DFT results

monoclinic S2Te (C2) by r2SCAN+rVV10 -> mean atomic volume 27 Å3/atom
Rb2NaKH4 (Cmmm) by BEEF-vdW -> mean atomic volume 24 Å3/atom
hexagonal lanthanum palladium copper germanide La2PdCuGe2 (P-6m2), at 1.5 GPa by r2SCAN meta-GGA -> mean atomic volume 22 Å3/atom
orthorhombic Ni2CuAl3 intermetallic (Cmmm) by optB86b-vdW -> mean atomic volume 12 Å3/atom
orthorhombic BaBrSe (Immm) by GGA-PBEsol -> mean atomic volume 35 Å3/atom
MnFe2Si (Fm-3m), +0.75% uniaxial strain along [001] by AM05 -> mean atomic volume 10 Å3/atom [measured: unstrained MnFe2Si (Fm-3m): volume 10.92 Å³/atom (diffraction)]
hexagonal cadmium oxide CdO (P6_3/mmc) by DFT-LDA -> mean atomic volume 15 Å3/atom [measured: CdO (Fm-3m): volume 12.94 Å³/atom (diffraction)]
Ga2Al2As3Sb (Cmm2) by HSE06 hybrid DFT -> mean atomic volume 24 Å3/atom
Ti3Pt3Ge2Si (P3m1) by SCAN+rVV10 -> mean atomic volume 17 Å3/atom
tetragonal Ti2WNi intermetallic (P4/mmm) by GGA-PBEsol -> mean atomic volume 14 Å3/atom
PoAlGaTe4 (I-4) by r2SCAN meta-GGA -> mean atomic volume 34 Å3/atom
ZrMo3C4 (I4/mmm) by HSE06 hybrid DFT -> mean atomic volume 11 Å3/atom
orthorhombic scandium vanadium nitride ScV3N4 (Cmmm) by PET-OMat-S (machine-learned potential) -> mean atomic volume 9 Å3/atom
rhombohedral Ca2CuPt3 intermetallic (R-3m) by PET-OMat-S (machine-learned potential) -> mean atomic volume 18 Å3/atom
tetragonal WMoSn intermetallic (I4/mmm), at 3 GPa by OFR2 -> mean atomic volume 18 Å3/atom
SrLaF5 (C2/c) by SevenNet-l3i5 (machine-learned potential) -> mean atomic volume 16 Å3/atom
monoclinic ordered CdBr1.5Cl1.5 (C2), at 1 GPa by r2SCAN meta-GGA -> mean atomic volume 29 Å3/atom
Ca3GeO (Imma), +2.25% biaxial strain in the (001) plane by HSE06 hybrid DFT -> mean atomic volume 22 Å3/atom [measured: unstrained Ca3GeO (Pm-3m): volume 21.14 Å³/atom (diffraction)]
GaAl2P3 (Imm2), at 8 GPa by GGA-PBEsol -> mean atomic volume 19 Å3/atom
KBr2Cl (R-3m) by r2SCANh -> mean atomic volume 46 Å3/atom
rhombohedral lutetium scandium bismuth oxide Lu2ScBiO6 (R3) by r2SCAN+rVV10 -> mean atomic volume 14 Å3/atom
monoclinic Cu3OS3Sr (Pm) by r2SCAN meta-GGA -> mean atomic volume 19 Å3/atom
tetragonal magnesium rhodium nickel carbide MgRh2NiC (P4/mmm) by vdW-DF-cx -> mean atomic volume 12 Å3/atom
rhombohedral Hg2Se4TeZn3 (R3m), at 2 GPa by MACE-MPA-0 (machine-learned potential) -> mean atomic volume 27 Å3/atom